PbSi₅C₆ [P31m, no. 157] by PET-OMat-S (machine-learned potential) -> shear modulus (Hill average) 153.1 GPa, Young's modulus (Hill average) 359.1 GPa, elastic constant C11 403.3 GPa, elastic constant C12 97.47 GPa, elastic constant C13 44.66 GPa, elastic constant C33 467.0 GPa
AgPd6AuSn4 [P-3m1] by PET-MAD-S 1.6 (machine-learned potential) -> shear modulus (Hill average) 23.31 GPa, Young's modulus (Hill average) 65.57 GPa, elastic constant C11 169.8 GPa, elastic constant C12 107.9 GPa, elastic constant C13 79.13 GPa, elastic constant C33 181.8 GPa
Cu₇Co [Pmmm, no. 47] by PET-OMat-S (machine-learned potential) -> shear modulus (Hill average) 53.88 GPa, Young's modulus (Hill average) 144.3 GPa
ZrMoCu₆ [Pmm2, no. 25] by EAM (force field) -> shear modulus (Hill average) 36.45 GPa, Young's modulus (Hill average) 97.16 GPa
Mg₄S₃Te [P3m1, no. 156] by MACE-MPA-0 (machine-learned potential) -> shear modulus (Hill average) 15.28 GPa, Young's modulus (Hill average) 41.35 GPa, elastic constant C11 67.44 GPa, elastic constant C12 36.50 GPa, elastic constant C13 33.30 GPa, elastic constant C33 81.25 GPa
Be2CrCo [Fm-3m] by MACE-MPA-0 (machine-learned potential) -> shear modulus (Hill average) 94.50 GPa, Young's modulus (Hill average) 239.2 GPa, elastic constant C11 242.3 GPa, elastic constant C12 133.8 GPa, elastic constant C44 137.0 GPa, Poisson's ratio (Hill average) 0.266
Ni2CuAg [Amm2] by PET-OMat-S (machine-learned potential) -> shear modulus (Hill average) 40.79 GPa, Young's modulus (Hill average) 111.9 GPa
rutile GeO2 [P42/mnm] by PBE -> shear modulus (Hill average) 125.5 GPa, Young's modulus (Hill average) 312.5 GPa, elastic constant C11 264.3 GPa, elastic constant C13 151.1 GPa, elastic constant C33 502.3 GPa, elastic constant C44 131.4 GPa [measured: shear modulus = 150.8 GPa (rutile structure, 298 K, isotropic average), Young's modulus = 378 GPa (tetragonal, isotropic average), C11 = 337.2 GPa (single crystal, ultrasonics), C13 = 187.4 GPa (single crystal, ultrasonics), C33 = 599.4 GPa (single crystal, ultrasonics), C44 = 161.5 GPa (rutile structure, 298 K)]
PdNiSi₄ [R-3m, no. 166] by PET-OMat-S (machine-learned potential) -> shear modulus (Hill average) 32.10 GPa, Young's modulus (Hill average) 89.10 GPa, elastic constant C11 184.8 GPa, elastic constant C12 113.6 GPa, elastic constant C13 104.1 GPa, elastic constant C33 178.3 GPa
IrVO4 [P-421m] by SevenNet-l3i5 (machine-learned potential) (remark: doubtful: it relaxed to a cell whose proportions differ from the given one's by over 8%) -> shear modulus (Hill average) 76.59 GPa, Young's modulus (Hill average) 205.3 GPa, elastic constant C11 257.0 GPa, elastic constant C12 201.0 GPa, elastic constant C13 161.0 GPa, elastic constant C33 383.6 GPa
Ba₄HfZrNb₂O₁₂ [P4/mmm, no. 123] by SevenNet-0 (machine-learned potential) -> shear modulus (Hill average) 75.75 GPa, Young's modulus (Hill average) 195.1 GPa
GaBP₂ [P-4m2, no. 115] by PBEsol -> shear modulus (Hill average) 83.95 GPa, Young's modulus (Hill average) 203.2 GPa, elastic constant C11 234.1 GPa, elastic constant C12 34.66 GPa, elastic constant C13 72.35 GPa
In3P2As [P63mc] by MACE-MPA-0+D3(BJ) (machine-learned potential) -> shear modulus (Hill average) 25.13 GPa, Young's modulus (Hill average) 66.75 GPa, energy relative to the P3m1 order with 33% unlike pairs -0.459 meV/atom, Poisson's ratio (Hill average) 0.328, Vickers hardness (empirical estimate) 3.794 GPa, longitudinal speed of sound in a polycrystal 4.444 km/s
HfTi₂NbN₄ [Pmm2, no. 25] by MACE-MPA-0 (machine-learned potential) -> shear modulus (Hill average) 116.9 GPa, Young's modulus (Hill average) 304.6 GPa, Poisson's ratio (Hill average) 0.302, longitudinal speed of sound in a polycrystal 7.024 km/s, transverse speed of sound in a polycrystal 3.739 km/s, elastic Debye temperature 568.0 K
2H-MoS₂ [P6₃/mmc, no. 194], at p = 1 GPa by rev-vdW-DF2 -> shear modulus (Hill average) 45.63 GPa, Young's modulus (Hill average) 111.5 GPa, elastic constant C11 232.2 GPa, elastic constant C12 59.12 GPa, elastic constant C13 15.58 GPa [measured: MoS2 (P63/mmc) at ambient pressure: Young's modulus = 330 GPa (suspended thin sheets, average), C11 = 238 GPa (from neutron phonon dispersion), C13 = 23 GPa]
Ag₂BiGaO₄ [P-3m1, no. 164] by MACE-MPA-0 (machine-learned potential) -> shear modulus (Hill average) 22.60 GPa, Young's modulus (Hill average) 62.88 GPa, elastic constant C11 109.5 GPa, elastic constant C12 76.86 GPa, elastic constant C13 68.65 GPa, elastic constant C33 272.8 GPa
GaSb by LDA -> shear modulus (Hill average) 34.55 GPa, Young's modulus (Hill average) 85.90 GPa, elastic constant C11 88.44 GPa, elastic constant C12 39.42 GPa, elastic constant C44 43.48 GPa, Poisson's ratio (Hill average) 0.243 [measured: shear modulus = 34.2 GPa (isotropic average of measured elastic constants), Young's modulus = 76 GPa (cubic, 298 K), C11 = 88.87 GPa (single crystal, 293 K, ultrasonic), C12 = 40.2 GPa, C44 = 43.3 GPa (zincblende, single crystal), Poisson's ratio = 0.31 (zincblende)]
GaAl₂Sb₃ [I-4m2, no. 119] by PET-MAD-S 1.6 (machine-learned potential) -> shear modulus (Hill average) 26.74 GPa, Young's modulus (Hill average) 68.15 GPa, elastic constant C11 91.59 GPa, elastic constant C12 20.78 GPa, elastic constant C13 38.54 GPa, elastic constant C33 74.14 GPa
K₂NbBiO₆ [R3, no. 146] by MACE-MPA-0 (machine-learned potential) -> shear modulus (Hill average) 27.21 GPa, Young's modulus (Hill average) 70.64 GPa, elastic constant C11 135.9 GPa, elastic constant C12 69.56 GPa, elastic constant C13 21.52 GPa, elastic constant C33 73.48 GPa
Cu by LDA (remark: doubtful) -> shear modulus (Hill average) 65.04 GPa, Young's modulus (Hill average) 175.8 GPa, elastic constant C11 242.6 GPa, elastic constant C12 175.6 GPa, elastic constant C44 101.2 GPa, Poisson's ratio (Hill average) 0.352 [measured: shear modulus = 46 GPa (298 K, annealed), Young's modulus = 130 GPa (soft), C11 = 176.2 GPa (single crystal, extrapolated to 0 K), C12 = 121.4 GPa (single crystal, 300 K), C44 = 75.4 GPa (cubic, single crystal, 298 K), Poisson's ratio = 0.34 (fcc, 298 K)]
Ba₂PbSnO₆ [P4/mmm, no. 123] by MACE-MPA-0 (machine-learned potential) -> shear modulus (Hill average) 66.91 GPa, Young's modulus (Hill average) 168.6 GPa
Ti₆AlBSb [P-6, no. 174] by PET-OMat-S (machine-learned potential) -> shear modulus (Hill average) 75.70 GPa, Young's modulus (Hill average) 187.9 GPa, elastic constant C11 218.1 GPa, elastic constant C12 75.45 GPa, elastic constant C13 78.92 GPa, elastic constant C33 187.5 GPa
Sn₂As₂O₇ [P2₁/c, no. 14] by MACE-MPA-0 (machine-learned potential) -> shear modulus (Hill average) 16.70 GPa, Young's modulus (Hill average) 38.76 GPa, Poisson's ratio (Hill average) 0.161, longitudinal speed of sound in a polycrystal 3.116 km/s, transverse speed of sound in a polycrystal 1.981 km/s, elastic Debye temperature 248.8 K
Al₂NP [P3m1, no. 156] by PBE -> shear modulus (Hill average) 56.74 GPa, Young's modulus (Hill average) 145.5 GPa, elastic constant C11 179.2 GPa, elastic constant C12 76.83 GPa, elastic constant C13 61.54 GPa, elastic constant C33 248.7 GPa
Mn2STe [P3m1] by PET-OMat-S (machine-learned potential) (remark: not the ground state) -> shear modulus (Hill average) 9.80 GPa, Young's modulus (Hill average) 26.77 GPa, elastic constant C11 46.45 GPa, elastic constant C12 24.80 GPa, elastic constant C13 22.76 GPa, elastic constant C33 67.18 GPa
Zn₄GaAl₇ [R3m, no. 160] by MACE-MPA-0 (machine-learned potential) -> shear modulus (Hill average) 23.08 GPa, Young's modulus (Hill average) 61.39 GPa, elastic constant C11 96.00 GPa, elastic constant C12 44.12 GPa, elastic constant C13 40.36 GPa, elastic constant C33 99.24 GPa
WSn₂ [P6₂22, no. 180] by PET-OMAD-S (machine-learned potential) -> shear modulus (Hill average) 68.80 GPa, Young's modulus (Hill average) 178.4 GPa, elastic constant C11 244.3 GPa, elastic constant C12 85.90 GPa, elastic constant C13 99.70 GPa, elastic constant C33 259.3 GPa
Zr₃TaSi₈ [C222, no. 21] by PET-OMat-S (machine-learned potential) -> shear modulus (Hill average) 96.53 GPa, Young's modulus (Hill average) 232.6 GPa, Poisson's ratio (Hill average) 0.205, longitudinal speed of sound in a polycrystal 6.683 km/s, transverse speed of sound in a polycrystal 4.072 km/s, elastic Debye temperature 529.8 K
Hg₆S₅Se [P3m1, no. 156] by Stillinger-Weber (force field) -> shear modulus (Hill average) 23.18 GPa, Young's modulus (Hill average) 62.18 GPa, elastic constant C11 98.20 GPa, elastic constant C12 51.55 GPa, elastic constant C13 46.56 GPa, elastic constant C33 102.6 GPa
CeB₆ [Pm-3m, no. 221] by r2SCAN -> shear modulus (Hill average) 130.4 GPa, Young's modulus (Hill average) 314.2 GPa, elastic constant C11 504.1 GPa, elastic constant C12 13.94 GPa, elastic constant C44 83.08 GPa, largest spin moment on one atom 0.748 μB [measured: C11 = 508 GPa (CsCl-type), C12 = 16 GPa (experiment of Lüthi et al. 1984), C44 = 78 GPa (experiment of Nakamura et al. 1994), ordered moment = 0.7 μB (CaB6 type, for Ce, 1.3 K)]
Zr₃N₄ [I-43d, no. 220] by SevenNet-l3i5 (machine-learned potential) -> shear modulus (Hill average) 27.02 GPa, Young's modulus (Hill average) 76.03 GPa, elastic constant C11 158.2 GPa, elastic constant C12 125.2 GPa, elastic constant C44 37.62 GPa [measured: Zr3N4 (Pnma): Young's modulus = 171.5 GPa (film, mean of five paired hardness and modulus readings)]
Ba₂LaNbO₆ [C2/m, no. 12] by PBE -> shear modulus (Hill average) 42.87 GPa, Young's modulus (Hill average) 114.8 GPa, Poisson's ratio (Hill average) 0.339, longitudinal speed of sound in a polycrystal 5.402 km/s, transverse speed of sound in a polycrystal 2.665 km/s